Simulation summary

At the HISS+SOC level, Pb3S2I2 (space group C2/m, monoclinic) shows an average electron effective mass of 0.28 mₑ.
When Ga2Te5 (I4/m) is measured, the smallest direct gap is 1.36 eV (film, optical absorption corrected for scattering). At the HSE06+D3(BJ) level, a neutral Ga vacancy in Ga2Te5 (space group C2/m) (35-atom cell) shows a calculated widest gap in the density of states around EF of 0.503 eV and a calculated ε(lowest unoccupied) − ε(highest occupied) of 0.000 eV.
According to r²SCAN, Nb substituting for Ti in Mg2TiO4 (space group Pbam) (1 in 4) has a largest atomic spin magnetic moment of 0.342 Bohr magnetons.
According to WC, a Sr atom occupying a Ba lattice site (SrBa) in Ba2Au4AlGe3 (space group P-4m2, tetragonal) (25% Sr) has an electronic DOS in a window of about ±0.4 eV centered on the Fermi energy of 0.430 states/eV per atom.
According to PET-MAD-S 1.6 (machine-learned potential), AuPd2InSn2 (space group P-3m1) has a lowest Γ-point phonon frequency excluding acoustic modes (imaginary reported as negative) of 38.30 cm^-1.
At the HISS level, the (0001) La2Pd6P surface (space group R-3m, rhombohedral) (17.0 Å film) shows a calculated E_gap of 0.00 eV.
According to r2SCAN+D3(BJ), the (001) tetragonal yttrium niobate surface (13.6 Å film) has a conduction band minimum below the vacuum level of 3.39 eV.
At the PET-OMat-S (machine-learned potential) level, the (11-20) MgAlB4 surface (space group P6/mmm, hexagonal) (7.6 Å film) shows an E_surf of 2.38 J m-2.
At the PBEsol level, a (110) film of Ta3W (about 9 Å thick, with V for the outermost W) shows an average nearest-neighbor distance ⟨dNN⟩ of 2.678 Å, a geometric thickness (center to center of the outermost atoms) of 6.770 Å and a distance from a substituted site to the nearest host atom in the film of 2.618 Å.
At the HSE06 level, AlB2P2As (space group Cmc21, orthorhombic) shows a calculated widest gap in the density of states around EF of 0.927 eV and a calculated ε(lowest unoccupied) − ε(highest occupied) of 0.927 eV.
At the PET-OMat-S (machine-learned potential) level, neutral Zn on the Ag site (ZnAg) (11-fold site) in MgAg5Zn (space group P4/mmm, tetragonal) (28-atom cell, from the pure elements) shows a ΔEf of 0.10 eV.
At the HSE06 level, the (110) surface of Sc5IrPt4 (space group P4/mmm) (9.3 Å film) shows a calculated E_gap of 0.00 eV.
At the r²SCAN level, a P atom occupying an O lattice site (PO) in quicklime (CaO) (space group P63/mmc, hexagonal) (1 in 16) shows a net spin magnetisation per cell of 1 Bohr magnetons.
At the PBEsol level, the neutral Ag vacancy (VAg) (9-fold site) in Mg6YAg4 (space group P-6m2, hexagonal) (33-atom cell, from the pure elements) shows a ΔEf of 0.55 eV.
At the MACE-MPA-0 (machine-learned potential) level, the (100) surface of Pu2Ni2Sn (space group P4/mbm) (10.6 Å film) (remark: not the ground state) shows an E_surf of 1.23 J m-2.
At the PBEsol level, a Ga atom occupying a C lattice site (GaC) in Na2MgC2O6 (space group R-3, rhombohedral) (1 in 8) shows a substitutional energy of 3.15 eV.
According to HSEsol, neutral In on the Ti site (InTi) in Ti2In2N (space group R-3m, rhombohedral) (35-atom cell) has an electronic DOS in a window of about ±0.4 eV centered on the Fermi energy of 0.328 states/eV per atom.
At the PBEsol level, Lu substituting for Cr in AlB2-type CrB2 (space group P6/mmm) (1 in 8) (remark: doubtful) shows an electronic DOS in a window of about ±0.4 eV centered on the Fermi energy of 0.603 states/eV per atom, a spin polarization near the Fermi level of 31.73 %, a net spin magnetisation per cell of 5.748 Bohr magnetons and a largest atomic spin magnetic moment of 1.077 Bohr magnetons.
According to MACE-MPA-0 (machine-learned potential), a neutral interstitial O atom (O(i)) in PtPd2Te6 (space group P-3m1, trigonal) (36-atom cell, from the pure elements) has a ΔEf of -0.25 eV.
At the rVV10 level, RuCl2Br (space group Cc, monoclinic) shows an electronic DOS in a window of about ±0.4 eV centered on the Fermi energy of 0.697 states/eV per atom.
According to r2SCAN+D4+SOC, the (100) Ga5Al7 surface (space group C2/m, monoclinic) (19.7 Å film) (remark: doubtful) has an electronic DOS in a window of about ±0.2 eV centered on the Fermi energy of 0.368 states/eV per atom.
At the rev-vdW-DF2 level, the (10-10) ZrPdAg surface (space group P63/mmc, hexagonal) (12.3 Å film) shows a workfunction of 3.61 eV.
At the DD-RSH-CAM level, V substituting for Ti (site 2 of 2) in TiSiC2 (space group R3m) (1 in 8) shows a calculated widest gap in the density of states around EF of 1.040 eV, a calculated ε(lowest unoccupied) − ε(highest occupied) of 0.000 eV, a net spin magnetisation per cell of 1 Bohr magnetons and a largest atomic spin magnetic moment of 0.146 Bohr magnetons.
According to PBEsol, the (100) surface of Ti6CN2O3 (space group C2/m) (19.1 Å film) has an electronic DOS in a window of about ±0.2 eV centered on the Fermi energy of 0.452 states/eV per atom.
At the PBEsol level, Hf9Zr3N5F (space group P1, triclinic) (far pair) shows an electronic DOS in a window of about ±0.4 eV centered on the Fermi energy of 0.615 states/eV per atom.
At the r²SCAN level, YSn (space group P21/m, monoclinic) shows a calculated E_gap of 0.00 eV.
According to HSE06, KScTl2I6 (space group R3, rhombohedral) has a calculated widest gap in the density of states around EF of 3.383 eV and a calculated ε(lowest unoccupied) − ε(highest occupied) of 3.383 eV.
At the HSEsol+SOC level, the (010) face of zirconium monogermanide (ZrGe) (space group Cmcm, orthorhombic) (15.1 Å film) shows a workfunction of 3.44 eV.
At the HSE06 level, a Zr atom occupying a Ti lattice site (ZrTi) in half-Heusler TiRhSb (space group F-43m, cubic) (1 in 8) shows a calculated widest gap in the density of states around EF of 1.506 eV and a calculated ε(lowest unoccupied) − ε(highest occupied) of 1.506 eV.
According to r²SCAN, a Ga atom occupying a Hg lattice site (GaHg) in wurtzite-stannite Cu2HgSiS4 (1 in 4) has a calculated widest gap in the density of states around EF of 0.559 eV and a calculated ε(lowest unoccupied) − ε(highest occupied) of 0.000 eV.
Measurements on GaS (3-layer polytype, R-3m) find a band gap of 2.55 eV (film, room-temperature photoluminescence). At the optB86b-vdW level, an Al atom occupying a Ga lattice site (AlGa) in gallium(II) sulfide (GaS) (space group R-3m, rhombohedral) (7.14% Al) shows a calculated widest gap in the density of states around EF of 1.689 eV and a calculated ε(lowest unoccupied) − ε(highest occupied) of 1.689 eV.
According to HSE12, TiTa (space group Cmmm, orthorhombic) has a calculated E_gap of 0.00 eV.